First-principles data

LDA (VWN) predicts that AuCuSn2 (P-3m1, #164) has a density of states within about 0.2 eV of the Fermi energy of 0.323 states/eV per atom and an average electron speed at the Fermi level of 11.29 10⁵ m/s.

PET-OMat-S (machine-learned potential) predicts that TaTiC (R3m, #160) has a Hill-averaged shear modulus G_H of 49.00 GPa, a Young's modulus (Voigt–Reuss–Hill average) of 134.3 GPa, an elastic tensor component C11 of 312.9 GPa, an elastic tensor component C12 of 107.5 GPa, an elastic tensor component C13 of 111.1 GPa and an elastic tensor component C33 of 272.5 GPa.

DFT-PBEsol predicts that gallium(III) antimonide-I (at 3 GPa) has a reciprocal of the direction-averaged inverse hole effective mass of 0.056 m_0, a Hill-averaged shear modulus G_H of 33.01 GPa, a Young's modulus (Voigt–Reuss–Hill average) of 84.98 GPa, an elastic tensor component C11 of 96.60 GPa and an elastic tensor component C12 of 51.63 GPa. Experiment gives GaSb (F-43m) at ambient pressure a hole mass of 0.39 m_e (weighted average), a shear modulus of 34.2 GPa (isotropic average of measured elastic constants), a C11 of 88.39 GPa (298 K, ultrasonic wave velocities) and a C12 of 40.23 GPa (single crystal, 300 K). Experiment gives GaSb (cubic, F-43m) at ambient pressure a Young's modulus of 76 GPa (298 K).

DFT-PBEsol predicts that Ta2NbRu3 (P4/mmm, #123) has an elastic tensor component C33 of 348.5 GPa, an elastic tensor component C44 of 75.93 GPa, a polarization-averaged intraband plasma energy of 4.640 eV, a basal-plane Drude plasma energy ħω_p of 4.890 eV, an unscreened plasma frequency along c of 4.095 eV and an orientationally averaged ρλ figure of merit of 10.79 10⁻¹⁶ Ω m².

WC gives AlB2-type tantalum diboride (+5.4% shear, axes [1-100] and [0001]) a density of states within about 0.2 eV of the Fermi energy of 0.315 states/eV per atom and an average electron speed at the Fermi level of 8.831 10⁵ m/s.

DFT-PBEsol gives MgBe2N2 (P-3m1, #164) (-0.5% strain applied along the [0001] axis) a strain energy of 0.295 meV/atom and a σ (uniaxial, tension positive) of -1.989 GPa.

WC gives TaRuAl2 (I-4m2, #119) a density of states within about 0.2 eV of the Fermi energy of 0.456 states/eV per atom and an average electron speed at the Fermi level of 4.336 10⁵ m/s.

HSE06@PBE gives ferroelectric lithium metatantalate a calculated E_gap of 5.66 eV. In experiments on it, the band gap is 4.7 eV.

PBEsol on HSE06 bands + spin-orbit coupling predicts that AlBNP (R3m, #160) (+3% shear, axes [1-100] and [0001]) has an orientation-averaged electron mobility at 300 K of 551.5 cm2/V·s.

DFT (LDA) predicts that rock-salt calcium monotelluride has a Hill-averaged shear modulus G_H of 27.98 GPa, a Young's modulus (Voigt–Reuss–Hill average) of 69.45 GPa, an elastic tensor component C11 of 105.8 GPa, an elastic tensor component C12 of 14.19 GPa and an elastic tensor component C44 of 19.88 GPa.

DFT-PBEsol predicts that NiCoSi2 (P4/mmm, #123) (keeping the RuCoSi2 lattice) has a mean nearest-neighbour distance of 2.450 Å and an average nearest-neighbor distance at the 14-coordinate Ni site of 2.630 Å.

GFN1-xTB (tight binding) predicts that anatase titanium(IV) oxide has a mean atomic volume of 10.2 Å^3/atom. In the lab, it shows a volume of 11.36 Å³/atom (diffraction).

HSE06@PBE gives rock-salt NaCl a calculated direct gap E_g,dir of 6.461 eV. Experimentally, it has a band gap of 8.4 eV (rocksalt, 80 K, direct, Γ15(3/2)-Γ1 interband threshold, optical absorption).

GW (G₀W₀@PBE) gives zinc-blende ZnS (F-43m) a calculated E_gap of 3.42 eV. In the lab, it shows a band gap of 3.7 eV (zinc blende).

PET-OMAD-S (machine-learned potential) predicts that strontium monosilicide (SrSi) (Cmcm, #63) has a K_0 of 43 GPa.

DFT-PBEsol gives rock-salt lithium chloride (-3% isotropic strain within the (110) plane) (remark: without LO-TO splitting) a highest-frequency Γ mode without LO–TO splitting of 278 1/cm. Measurements on LiCl (Fm-3m) find a highest zone-centre phonon of 201 cm⁻¹ (film, far-infrared transmission).

DFT-PBEsol gives BaAgAs (P63/mmc, #194) a density of 6.636 g/cm3, a mean nearest-neighbour distance of 2.906 Å, a lattice parameter a of 4.567 Å, a c lattice constant of 8.868 Å and an average nearest-neighbor distance at the 3-coordinate As site of 2.637 Å. As measured, it has a = 4.607, c = 8.915 Å (powder XRD).

DFT-PBEsol gives antifluorite Rb2S (Fm-3m) (at 6 GPa) a calculated E_gap of 2.41 eV.

DFT-PBEsol predicts that white tin (elemental tin) has a basal-plane ρ_e-ph at 300 K of 8.587 μΩ·cm, an e-ph resistivity at 300 K (I ∥ c) of 13.83 μΩ·cm, an electron-phonon coupling strength λ of 0.776 and an electron mean free path at 300 K of 9.144 nm. Experimentally, Sn (I41/amd) has a resistivity of 9.01 μΩ cm (in the basal plane, at 273 K, on a single crystal), a resistivity of 13.3 μΩ cm (tetragonal, along c, 298 K) and an electron–phonon coupling constant of 0.6 (by McMillan's formula).

DFT-PBEsol predicts that AlCu (Pmmn, #59) has a density of 5.702 g/cm3, a mean nearest-neighbour distance of 2.491 Å, a lattice parameter a of 2.857 Å, a lattice constant b of 3.608 Å, a c lattice constant of 5.116 Å and an average nearest-neighbor distance at the 12-coordinate Al site of 2.672 Å. As measured, AlCu (η, C2/m) has a density of 5.31 g/cm³.

DFT (LDA) predicts that ZrNi2Sn (Fm-3m) has a density of states within about 0.2 eV of the Fermi energy of 0.549 states/eV per atom and an average electron speed at the Fermi level of 3.901 10⁵ m/s.

DFT (LDA) predicts that marcasite ruthenium diphosphide has a Hill-averaged shear modulus G_H of 152.5 GPa, a Young's modulus (Voigt–Reuss–Hill average) of 370.3 GPa, a Poisson's ratio (Voigt–Reuss–Hill average) of 0.214, a longitudinal acoustic velocity (polycrystalline average) of 8.088 km s⁻¹ and an aggregate shear-wave velocity V_S of 4.878 km s⁻¹.

PET-OMAD-S (machine-learned potential) predicts that CaRu2P2 (I4/mmm) (remark: without LO-TO splitting) has a highest-frequency Γ mode without LO–TO splitting of 378 1/cm.

DFT-PBEsol gives ScY2AlN4 (Cmmm, #65) a calculated direct gap E_g,dir of 0.300 eV.